Simulation summary

Q: What does DFT-r2SCAN give for TaW2 in I4/mmm?
A: The in-plane ρ_0 × λ (⊥ c) is 9.596 10⁻¹⁶ Ω m² and the (ρλ)_c is 11.65 10⁻¹⁶ Ω m².

Task: estimate the DFT-PBE result for Ca3BN3 in P4/mmm (-3.6% biaxial strain in the (001) plane).
Answer: lowest zone-centre optic mode frequency (negative when imaginary) 106.8 cm^-1

Task: estimate the DFT-r2SCAN result for diplatinum silicide (Pt₂Si) in I4/mmm (at a pressure of 2.5 GPa).
Answer: average DOS within approximately ±0.2 eV of the Fermi level 0.239 states/eV per atom and average band velocity magnitude at E_F 11.02 10⁵ m/s

Q: What does SCAN give for MgCuO₂ in P-4m2 (remark: doubtful: it includes the strain energy of another functional's geometry)?
A: The formation energy per atom is -1.8 eV/atom.

Q: What does PET-MAD-S 1.6 (machine-learned potential) give for 3C-SiC in F-43m (+1% biaxial strain in the (001) plane)?
A: The cell volume per atom is 10 Å^3/atom.
In experiments on unstrained SiC (F-43m), the volume is 10.35 Å³/atom (diffraction).

Task: estimate the MACE-MPA-0 (machine-learned potential) result for beta-brass (CuZn) ((111)-plane biaxial strain: +2%).
Answer: cell volume per atom 13 Å^3/atom
Experiment gives unstrained CuZn (Pm-3m) a volume of 12.77 Å³/atom (diffraction).

Task: estimate the LAK result for HfNb₂N₃ in I4/mmm (remark: doubtful).
Answer: average DOS within approximately ±0.2 eV of the Fermi level 0.390 states/eV per atom

Q: What does DFT (LDA) give for GaBAs2 in R3m?
A: The theoretical E_g is 0.4 eV.

Task: estimate the PBEsol on HSE06 bands with spin–orbit coupling result for indium monophosphide (InP) ((001)-plane biaxial strain: -1%).
Answer: direction-averaged μ_e at 300 K 3693 cm² V⁻¹ s⁻¹, electron mobility (strain-plane average, 300 K) 3709 cm² V⁻¹ s⁻¹, μ_e,⊥(300 K) along the strain-plane normal 3662 cm² V⁻¹ s⁻¹, Tr(μ_h)/3 at T = 300 K 220.0 cm² V⁻¹ s⁻¹, ⟨μ_h⟩ in the strained plane (300 K) 234.7 cm² V⁻¹ s⁻¹ and hole mobility μ_h normal to the plane of strain at 300 K 190.5 cm² V⁻¹ s⁻¹
In the lab, unstrained InP (F-43m) shows a hole mobility of 150 cm²/(V s) (295 K). In the lab, unstrained InP (sphalerite, F-43m) shows an electron mobility of 4600 cm²/(V s) (298 K).

Q: What does PET-MAD-S 1.6 (machine-learned potential) give for hcp rhenium in P6₃/mmc ((10-10)-plane biaxial strain: -1.5%) (remark: without LO-TO splitting)?
A: The maximum zone-center phonon frequency (no LO-TO splitting) is 127 cm^-1.

Task: estimate the PET-OMAD-S+D3(BJ) (machine-learned potential) result for InAlO₃ in R3m ((0001)-plane biaxial strain: -1.5%).
Answer: cell volume per atom 11 Å^3/atom

Task: estimate the DFT-PBEsol result for germanium (Ge) (at a pressure of 1.5 GPa).
Answer: Voigt–Reuss–Hill shear modulus 49.71 GPa, Hill Young's modulus E_H 122.0 GPa, elastic modulus C11 122.7 GPa, elastic modulus C12 50.49 GPa, elastic modulus C44 61.57 GPa and Poisson's ratio ν_H in the Hill approximation 0.227
When Ge (Fd-3m) at ambient pressure is measured, the Young's modulus is 138 GPa, the C11 is 128.5 GPa, the C12 is 48.3 GPa (single crystal, 300 K) and the C44 is 67.3 GPa (single crystal, 298 K). When Ge (diamond cubic, Fd-3m) at ambient pressure is measured, the shear modulus is 52 GPa (300 K, square root of c44(c11-c12)/2 from single-crystal constants). When Ge (diamond, Fd-3m) at ambient pressure is measured, the Poisson's ratio is 0.26 (300 K).

Q: What does PET-OMat-S (machine-learned potential) give for perovskite Ti₃AlC (remark: without LO-TO splitting)?
A: The maximum zone-center phonon frequency (no LO-TO splitting) is 699 cm^-1.

Q: What does DFT-PBEsol give for Ti₂CGe MAX phase in P6₃/mmc (uniaxial [0001] strain of -1.5%)?
A: The phonon resistivity ρ_ph perpendicular to c at T = 300 K is 14.87 micro-ohm cm, the c-axis resistivity due to electron-phonon scattering at 300 K is 18.97 micro-ohm cm, the dimensionless electron–phonon coupling λ_el-ph is 0.316 and the electronic mean free path at T = 300 K is 8.751 nm.
When unstrained Ti2CGe (211 MAX phase, P63/mmc) is measured, the resistivity is 30 μΩ cm (300 K).

Task: estimate the DFT-PBEsol result for Ti₂WRu₃ in P4/mmm.
Answer: density ρ 11.32 g/cc, mean NN distance 2.622 Å, unit-cell edge length a 2.990 Å, c lattice constant 9.560 Å and average distance from the W site to its 14 nearest neighbors 2.877 Å

Q: What does MS2 give for Na4HI3 in Pm-3m?
A: The electron effective mass is 0.44 m₀.

Task: estimate the DFT-PBEsol result for CuAl in P2/m.
Answer: lowest zone-centre optic mode frequency (negative when imaginary) 98.67 cm^-1

Task: estimate the DFT-r2SCAN result for CaPd₂Ge₂ in I4/mmm.
Answer: average DOS within approximately ±0.2 eV of the Fermi level 0.500 states/eV per atom

Q: What does DFT-PBE give for HfWC₂ in P-3m1?
A: The cell volume per atom is 12 Å^3/atom.

Task: estimate the DFT (LDA) result for A-type lanthanum sesquioxide (uniaxial [0001] strain of -1.2%).
Answer: electron effective mass 1.26 m₀

Q: What does DFT-r2SCAN give for TaNbGe in P3m1?
A: The average DOS within approximately ±0.2 eV of the Fermi level is 0.439 states/eV per atom, the average band velocity magnitude at E_F is 4.675 10⁵ m/s, the Voigt–Reuss–Hill shear modulus is 36.28 GPa, the Hill Young's modulus E_H is 101.3 GPa, the elastic modulus C11 is 200.7 GPa and the elastic modulus C12 is 124.5 GPa.

Task: estimate the DFT-PBE result for WB2 in R-3m.
Answer: average DOS within approximately ±0.2 eV of the Fermi level 0.301 states/eV per atom

Q: What does DFT-PBEsol give for Ga₂AlP₂Sb in I-4m2?
A: The elastic modulus C13 is 52.60 GPa, the elastic modulus C33 is 107.2 GPa, the elastic modulus C44 is 50.18 GPa, the Poisson's ratio ν_H in the Hill approximation is 0.261, the empirical Vickers hardness estimate is 6.189 GPa and the isotropic aggregate V_P is 5.460 km s⁻¹.

Task: estimate the PET-OMAD-S (machine-learned potential) result for ScNi₂Si₂ in Fmmm.
Answer: incompressibility 147 GPa